Computed values

Compound; Symmetry; Case; experiment; Method; Remark; Highest Γ-point phonon frequency [cm-1]
rhombohedral La₂ScAlO₆; R3̄, No. 148; -; -; SevenNet-0 (machine-learned potential); without LO-TO splitting; 686
LiInTe2; R-3m; -; -; SevenNet-l3i5 (machine-learned potential); without LO-TO splitting; 163
rhombohedral K₂Sn₂O₃; -; -; -; PBE; without LO-TO splitting; 661
α-tungsten disilicide; -; [110] axis strained by +2.4%, remaining dimensions unchanged; WSi2 (I4/mmm): highest zone-centre phonon = 450 cm⁻¹ (film, Raman scattering); PET-OMAD-S (machine-learned potential); without LO-TO splitting; 422
InS; -; sheet; -; PET-OMAD-S+D3(BJ) (machine-learned potential); without LO-TO splitting; 297
trigonal Cd₄Se₃Te; P3m1, No. 156; uniaxially strained by -1.5% along [0001]; -; PET-OMat-S+D3(BJ) (machine-learned potential); without LO-TO splitting; 194
KMo2S6; Fd-3m; -; -; MACE-MPA-0 (machine-learned potential); without LO-TO splitting; 346
rhombohedral Nb₃V₃Ru₂; R3m, No. 160; -; -; PET-OMat-S (machine-learned potential); without LO-TO splitting; 280
4H-germanium; P6₃/mmc, No. 194; -; Ge (diamond type, Fd-3m): highest zone-centre phonon = 301 cm⁻¹ (Raman scattering); LDA; without LO-TO splitting; 292
trigonal SnSi₇C₈; P3m1, No. 156; -; -; GFN1-xTB (tight binding); without LO-TO splitting; 870
cubic SnSe₂ (tin diselenide); Fd3̄m, No. 227; -; -; PET-OMat-S (machine-learned potential); without LO-TO splitting; 220
trigonal Mg₃Hg₃S₅Se; P3m1, No. 156; -; -; PET-OMat-S (machine-learned potential); without LO-TO splitting; 354
orthorhombic Sn₃Ge₃N₈; Imm2, No. 44; -; -; PET-OMat-S+D3(BJ) (machine-learned potential); without LO-TO splitting; 805
hexagonal diamond silicon; P6₃/mmc, No. 194; -; highest zone-centre phonon = 516 cm⁻¹ (4-layer polytype, powder, Raman at room temperature); optB88-vdW; without LO-TO splitting; 502
trigonal GeZn₂O₃; P3m1, No. 156; -; -; PBEsol; without LO-TO splitting; 497
rhombohedral Hg₂Zn₃S₄Se; R3m, No. 160; -; -; PET-MAD-S 1.6 (machine-learned potential); without LO-TO splitting; 329
tetragonal In₂AlNSb₂; I4̄m2, No. 119; -; -; PET-OMAD-S (machine-learned potential); without LO-TO splitting; 378
monoclinic Mn₅Fe₅B₄Si₂; Cm, No. 8; -; -; PET-OMat-S (machine-learned potential); without LO-TO splitting; 599
hexagonal B₂NSb; P6̄m2, No. 187; -; -; rev-vdW-DF2; without LO-TO splitting; 1056
orthorhombic Ge₂O₃; Cmcm, No. 63; -; -; rev-vdW-DF2; without LO-TO splitting; 651
hexagonal Sc₂BiAlO₆; P6̄m2, No. 187; -; -; SevenNet-l3i5 (machine-learned potential); without LO-TO splitting; 824
hcp Ru; P63/mmc; +2% biaxial strain in the (0001) plane; -; EAM (force field); without LO-TO splitting; 340
cubic Cr₃Ir; Pm3̄n, No. 223; -; -; PBE; "doubtful; without LO-TO splitting"; 250
zinc-blende aluminum phosphide; -; -; zone-centre TO phonon = 440 cm⁻¹ (zincblende); PBEsol; without LO-TO splitting; 434
hexagonal Nb₄Sb₂O; P6̄m2, No. 187; -; -; MACE-MPA-0 (machine-learned potential); "doubtful: it relaxed to a cell whose proportions differ from the given one's by over 8%; without LO-TO splitting"; 584
monoclinic Mo₄Se₅Te₃; Pm, No. 6; under biaxial strain of -1.5% in the (001) plane, other dimensions fixed; -; r2SCAN+D3(BJ)-ATM; without LO-TO splitting; 340
monoclinic Co₃Fe; C2/m, No. 12; -; -; EAM (force field); without LO-TO splitting; 307
CrVCN; R3m; -; -; SevenNet-0 (machine-learned potential); without LO-TO splitting; 635
rhombohedral Mg₂SnGeO₆; R3, No. 146; -; -; SevenNet-0 (machine-learned potential); without LO-TO splitting; 628
CdZnSe2; P3m1; -; -; PBE+D3(BJ); without LO-TO splitting; 210
trigonal InGaAsSb; P3m1, No. 156; +4.5% shear deformation between [0001] and [11̄00]; -; CHGNet 0.3.0 (machine-learned potential); without LO-TO splitting; 155
cubic LiAg₂Ge; Fm3̄m, No. 225; using the LiAg₂In cell parameters; -; r²SCAN; without LO-TO splitting; 265